First-principles data

InAgCs2Cl6 double perovskite was studied in GLLB-SC, where its computed band gap equals 2.5 eV.
Cd2Mg2STe3 (Cm, monoclinic) (-1.2% (001) biaxial strain) was studied in DD-r²SCANH, where its computed smallest direct gap equals 2.561 eV.
SnWS2Te2 (C2, monoclinic) was studied in r²SCAN, where its volume equals 38 Å³/atom.
Pb2HgI2Cl2 (Cm, monoclinic) was studied in vdW-DF2, where its formation energy equals -1.1 eV/atom.
MoZrS4 (Pmmn, orthorhombic) ([100] axis strained uniaxially by +2.4%) was studied in rVV10 (remark: without LO-TO splitting), where its highest zone-center phonon frequency equals 365 cm-1.
Within LDA, InMnAgS3 (P1, triclinic) (+2% (001) biaxial strain) is found to have a net magnetic moment of 0.0 μB/atom.
NaRhF6 (R-3) was studied in SevenNet-0 (machine-learned potential) (remark: doubtful: it relaxed to a cell whose proportions differ from the given one's by over 8%), where its lowest optical phonon at the zone centre (negative if imaginary) equals 42.10 cm⁻¹.
Within r²SCAN+D3(BJ)-ATM, Ag2SiS3 (Cc, monoclinic) is found to have a computed smallest direct gap of 1.886 eV.
Experimentally, Ni2Si (P63/mmc) has a volume of 10.22 Å³/atom (diffraction). Within SCAN+rVV10, Ni2Si (Fm-3m, cubic) is found to have a volume of 12 Å³/atom.
AlAg2SrGe (C2, monoclinic) was studied in r²SCAN+rVV10, where its density of states within about 0.4 eV of the Fermi level equals 0.354 states/eV per atom.
Within r²SCAN, ZrNiAl-type AlPdY is found to have a phonon-limited resistivity at 300 K of 36 μΩ cm.
Within TPSS, CdRhHf4 (P4/mmm, tetragonal) (at the lattice parameters of Hf4RhIn) is found to have a density of states within about 0.2 eV of the Fermi level of 0.682 states/eV per atom.
Within HSE, PtCo4Hf (F-43m, cubic) is found to have a density of states within about 0.2 eV of the Fermi level of 0.533 states/eV per atom, a spin polarisation near the Fermi level of -17.41 % and a largest spin moment on one atom of 1.968 μB.
Ge3C (P-3m1, trigonal) was studied in TPSS, where its density of states within about 0.2 eV of the Fermi level equals 0.127 states/eV per atom.
Within sX-LDA, VTl2F6 (Fm-3m, cubic) ([111] axis strained uniaxially by +1.6%) is found to have a net magnetic moment of 0.1 μB/atom.
Within evGW0@r²SCAN, AuC2N3 (Cmcm, orthorhombic) is found to have a computed smallest direct gap of 3.620 eV.